First-principles data

orthorhombic BaPbSn₂O₆ in Amm2 by DFT-PBEsol => a 8.205 angstrom, b 5.802 angstrom, unit cell dimension c 5.839 angstrom, D_calc 8.100 g/cm3, average nearest-neighbor distance 2.162 angstrom
rhombohedral Al₂PSb in R3m, at 8 gigapascals by DFT-PBEsol => a 3.968 angstrom, unit cell dimension c 19.62 angstrom, D_calc 3.849 g/cm3, average nearest-neighbor distance 2.376 angstrom, d_min(Sb–first shell) 2.520 angstrom, longest Sb bond length in the first coordination shell 2.569 angstrom
orthorhombic YNbCoAu in Amm2, uniaxial strain ε = -1.5% along [001] by DFT-r2SCAN => a 4.037 angstrom, b 3.371 angstrom, unit cell dimension c 10.99 angstrom, D_calc 9.721 g/cm3, average nearest-neighbor distance 2.655 angstrom, d_min(Y–first shell) 2.615 angstrom
monoclinic TaSbO₅ in P2/m, -2.4% (001) biaxial strain by DFT-PBEsol => a 6.107 angstrom, b 3.687 angstrom, unit cell dimension c 7.383 angstrom, D_calc 7.653 g/cm3, average nearest-neighbor distance 1.931 angstrom, d_min(Sb–first shell) 1.884 angstrom
monoclinic TiTa₃Nb₂C₃ in Cm, -1% (001) biaxial strain by DFT-r2SCAN => a 11.00 angstrom, b 3.093 angstrom, unit cell dimension c 7.460 angstrom, D_calc 11.02 g/cm3, average nearest-neighbor distance 2.166 angstrom, d_min(Ta–first shell) 2.156 angstrom
Bi2CdS4 in I-42d, at 4 GPa by DFT-PBE => a 9.216 angstrom, unit cell dimension c 8.113 angstrom, D_calc 6.348 g/cm3, average nearest-neighbor distance 2.640 angstrom, d_min(Cd–first shell) 2.611 angstrom, longest Cd bond length in the first coordination shell 2.611 angstrom
orthorhombic K₂NaGaAs₂ in Ibam by DFT-PBE => a 6.801 angstrom, b 15.04 angstrom, unit cell dimension c 6.648 angstrom, D_calc 3.132 g/cm3, average nearest-neighbor distance 2.896 angstrom; vs expt.: a = 6.733, b = 14.809, c = 6.574 Å (diffraction, on the paper's own axes), density 3.25 g/cm³ (X-ray density)
monoclinic Rb₂Fe₂Ta₄O₁₃ in C2/m by PBE+U => a 16.89 angstrom, b 3.946 angstrom, unit cell dimension c 9.581 angstrom, lattice parameter β (conventional cell) 101.4 deg
rhombohedral InLiH₂F₂ in R3m, at 4 gigapascals by DFT-PBEsol => a 3.824 angstrom, unit cell dimension c 14.52 angstrom, D_calc 4.384 g/cm3, average nearest-neighbor distance 1.881 angstrom, d_min(In–first shell) 1.733 angstrom, longest In bond length in the first coordination shell 1.733 angstrom
trigonal Hf₄SSe₆Te in P3m1 by PBE+D3(BJ) => a 3.709 angstrom, unit cell dimension c 24.52 angstrom, D_calc 7.660 g/cm3, average nearest-neighbor distance 2.660 angstrom
t-hafnium oxide, -2% (110) biaxial strain by DFT-PBE => a 3.567 angstrom, unit cell dimension c 5.124 angstrom, D_calc 10.72 g/cm3, average nearest-neighbor distance 2.063 angstrom, d_min(Hf–first shell) 2.063 angstrom, longest Hf bond length in the first coordination shell 2.063 angstrom; vs expt.: unstrained HfO2 (tetragonal, P42/nmc): density 10.01 g/cm³ (high-temperature phase)
orthorhombic Ni₃Zn₃Sn₂ in Pmm2 by DFT-PBE => a 4.326 angstrom, b 5.713 angstrom, unit cell dimension c 4.900 angstrom, D_calc 8.359 g/cm3, average nearest-neighbor distance 2.565 angstrom
TiRuIr2O8 in Cmm2, +0.8% uniaxial strain along [010] by DFT-PBE => a 6.460 angstrom, b 6.546 angstrom, unit cell dimension c 6.199 angstrom, D_calc 8.379 g/cm3, average nearest-neighbor distance 1.980 angstrom, d_min(O–first shell) 1.977 angstrom
8H-zinc sulfide in P6₃mc by DFT-PBEsol => a 3.788 angstrom, unit cell dimension c 24.77 angstrom, D_calc 4.205 g/cm3, average nearest-neighbor distance 2.320 angstrom, d_min(S–first shell) 2.319 angstrom, longest S bond length in the first coordination shell 2.325 angstrom; vs expt.: a = 3.82, c = 24.96 Å (8H); ZnS (phase not stated): density 4 g/cm³
trigonal CoPd₃Cu₂Sn₆ in P3̄m1, uniaxial strain ε = -2% along [0001] by DFT-PBEsol => a 4.077 angstrom, unit cell dimension c 15.45 angstrom, D_calc 9.088 g/cm3, average nearest-neighbor distance 2.593 angstrom, d_min(Co–first shell) 2.423 angstrom, longest Co bond length in the first coordination shell 2.601 angstrom
tetragonal CdIn₂Se₄ (cadmium indium selenide) in I4̄2m by DFT-PBE => a 5.890 angstrom, unit cell dimension c 12.16 angstrom, D_calc 5.179 g/cm3, average nearest-neighbor distance 2.651 angstrom, d_min(In–first shell) 2.643 angstrom, longest In bond length in the first coordination shell 2.643 angstrom; vs expt.: CdIn2Se4 (P-42m): density 5.54 g/cm³ (direct experimental density, not x-ray)